First-principles data

With OFR2, we obtain for Sr2RuAlO6 (Fm-3m) (remark: not the ground state) a net spin moment of 0.29 μB/atom.
Calculations on Mn3Cr5Fe3Si5 (R3m) (under biaxial strain of +1.5% in the (0001) plane) with r2SCAN (remark: doubtful) yield a net spin moment of 1.42 μB/atom.
With PBEsol, we obtain for ScMn3Pd12 (P4/mmm) a net spin moment of 0.83 μB/atom.
With r2SCAN+SOC, we obtain for Fe2CoGe (F-43m) a net spin moment of 1.42 μB/atom. Experimentally, it has a saturation moment per atom of 1.25 μB (polycrystal, 5 K, SQUID magnetometry at 5 T).
Calculations on FeCo2Ni (I-4m2) with PBEsol yield a net spin moment of 1.58 μB/atom.
Calculations on CsMnFeCl6 (P312) with SOGGA (remark: not the ground state; doubtful: the smearing may have much effect on the result) yield a net spin moment of 1.07 μB/atom.
With r2SCAN, we obtain for Cu4O3 (I41/amd) a net spin moment of 0.28 μB/atom.
Calculations on CrPd9Ag2 (P4/mmm) (↑↓↑↓ spin stacking of (001) planes) with r2SCAN (remark: doubtful) yield a net spin moment of 0.00 μB/atom.
Calculations on Ba2CoNiSb2 (P-6m2) with PBEsol+SOC yield a net spin moment of 0.25 μB/atom.
With LDA, we obtain for CrMn2AuN (P4/mmm) (remark: doubtful) a net spin moment of 0.66 μB/atom.
Calculations on Sr4Cr2C (I41/amd) with PBEsol (remark: not the ground state) yield a net spin moment of 1.51 μB/atom.
With r2SCAN, we obtain for VCo4Ga3 (Cmmm) (42% unlike-species pairs, Cmmm ordering) a net spin moment of 0.32 μB/atom.
With LDA, we obtain for Mn3N (P6322) a net spin moment of 1.79 μB/atom.
Calculations on Ni8Zn (I4/mmm) (-2% uniaxial strain along [110]) with HSE06 yield a net spin moment of 0.60 μB/atom.
With r2SCAN+SOC, we obtain for La2MnPd3P4 (P-4m2) (remark: not the ground state) a net spin moment of 0.41 μB/atom.
With WC, we obtain for Rb2LiCrI6 (P-3m1) (under biaxial strain of -2.25% in the (0001) plane) a net spin moment of 0.30 μB/atom.
With LDA, we obtain for Hf3V3GeSi2 (P-62m) a net spin moment of 0.11 μB/atom.
With r2SCAN, we obtain for Ba3SrRh2O9 (P-3m1) (P = 3 GPa) a net spin moment of 0.27 μB/atom.
Calculations on CuZnS2O8 (C2/m) (+1.5% biaxial strain in the (001) plane) with PBEsol yield a net spin moment of 0.08 μB/atom.
With HSE06, we obtain for Ni3PtAg5 (Imm2) (ferromagnetically ordered) a net spin moment of 0.33 μB/atom.
With HSE06, we obtain for RbErS2 (R-3m) ([1-100] axis strained uniaxially by +2%) a net spin moment of 0.75 μB/atom.
With HSE06, we obtain for AlMnPd6 (P4/mmm) a net spin moment of 0.67 μB/atom.
Calculations on CoPtNi6 (P-6m2) with LDA yield a net spin moment of 0.70 μB/atom.
Calculations on NpAl3 (Pm-3m) (+4.5% uniaxial strain along [110]) with LDA (VWN) (remark: not the ground state) yield a net spin moment of 0.96 μB/atom.